First-principles data

rSCAN predicts that ordered W0.5Mo0.5Se2 in #187 (+3.6% shear strain between [1-100] and [11-20]) has a calculated band gap Eg of 0.88 eV. Measurements on W0.5Mo0.5Se2 (monolayer, P63/mmc) find an optical gap of 1.65 eV (monolayer, 12 K, photoluminescence).
r2SCAN gives ordered Hf0.25Ti0.75Si in #11 (P21/m order with 30% unlike pairs) a lattice parameter a of 5.059 Å, a b lattice parameter of 3.667 Å, a unit-cell parameter c of 13.23 Å, a ρ_calc of 5.880 g/cm³, an average nearest-neighbor distance of 2.501 Å and a β (conventional cell) of 90.44 °.
PBE gives a 2D form of NbSnS4 an E_form of -0.66 eV per atom.
PBE gives Fe3GeC2 in #194 a cell volume per atom of 10.0 Å^3/atom.
PET-OMAD-S (machine-learned potential) predicts that ordered Zn0.5Hg0.5Te in #160 (+2% biaxial strain in the (0001) plane) (remark: without LO-TO splitting) has a highest-frequency Γ mode without LO–TO splitting of 173 1/cm.
PBEsol predicts that AlGaPSb in Pm (on the lattice of AlGaPAs) has an average nearest-neighbor distance of 2.343 Å and an average nearest-neighbor distance at the 4-coordinate Sb site of 2.532 Å.
PBE0 gives Ba3ZrTi2O9 in Amm2 a calculated band gap Eg of 4.37 eV.
PBE predicts that VNbO4 in #119 has an electronic DOS in a window of about ±0.2 eV centered on the Fermi energy of 0.528 states/eV per atom, a highest spin moment of any atom of 1.721 Bohr magnetons and a ΔE relative to Pc of 40.87 meV atom⁻¹.
GFN1-xTB (tight binding) predicts that TiMo2NbS8 in #156 (-1% biaxial strain in the (0001) plane) has an electronic DOS in a window of about ±0.4 eV centered on the Fermi energy of 0.417 states/eV per atom, an E(ε) − E(0) of 1.726 meV atom⁻¹ and an average in-plane normal stress (+ tensile, − compressive) of -1.788 GPa.
PBEsol predicts that CdSO4 in #216 (at 1.5 GPa) has a cell volume per atom of 23.2 Å^3/atom. Experimentally, CdSO4 (Pmn21) at ambient pressure has a volume of 12.12 Å³/atom (diffraction).
LDA gives Li6F5Br in P2/m (at 4 GPa) a calculated band gap Eg of 3.25 eV.
HSE06+D3(BJ) gives B-Nb2O5 (+1.6% uniaxial strain along [010]) a calculated band gap Eg of 4.06 eV. When unstrained Nb2O5 (amorphous) is measured, the band gap is 3.4 eV.
LDA gives Ge2ScGaS5 in #156 (at 4 GPa) a cell volume per atom of 17.7 Å^3/atom.
PBE gives LiGaGe-type LiZnSb (at 3 GPa) an electron effective mass of 0.13 m₀.
TPSS gives BiVO4 in #65 (remark: doubtful: the gap is so narrow that the bands may be crossed or inverted) a calculated band gap Eg of 0.05 eV.
PBEsol gives ordered Hf0.5Zr0.5O2 in #11 (+1% biaxial strain in the (001) plane) a cell volume per atom of 11.1 Å^3/atom.
WC gives AuGaAl in #216 a cell volume per atom of 18.6 Å^3/atom.
PBEsol gives La2RuAlO6 in #148 an E_form of -2.78 eV per atom.
PBEsol gives Al2GeSiO7 in Cm (-0.75% biaxial strain in the (001) plane) a cell volume per atom of 10.4 Å^3/atom.
PBEsol gives FePd6Au in #123 an electronic DOS in a window of about ±0.2 eV centered on the Fermi energy of 1.000 states/eV per atom, a spin polarisation near the Fermi level of -27.71 % and a highest spin moment of any atom of 3.357 Bohr magnetons.
LAK predicts that Sc4YN5 in #139 (+1% uniaxial strain along [001]) has a calculated band gap Eg of 0.48 eV.
LDA gives TaNbC2 in P-6 (-1.5% biaxial strain in the (0001) plane) a lattice parameter a of 5.151 Å, a unit-cell parameter c of 6.037 Å, a ρ_calc of 10.70 g/cm³, an average nearest-neighbor distance of 2.140 Å, a distance from niobium to the closest atom in its first coordination shell of 2.164 Å and a longest Nb bond length in the first coordination shell of 2.168 Å.
PBE gives GaAlN2 in P3m1 a single-crystal elastic constant C33 of 368.8 GPa, a single-crystal elastic constant C44 of 96.93 GPa, a νH of 0.246, an empirically predicted hardness HV of 16.93 GPa, a polycrystalline P-wave velocity of 8.487 km s⁻¹ and a transverse elastic wave velocity in the polycrystal of 4.925 km s⁻¹.
GFN1-xTB (tight binding) gives ordered Si0.5Ge0.5 in #12 (+1.5% biaxial strain in the (100) plane, other dimensions held) a hole effective mass mh* harmonically averaged over directions of 0.153 m₀, an E(ε) − E(0) of 5.694 meV atom⁻¹ and an average in-plane normal stress (+ tensile, − compressive) of 2.518 GPa.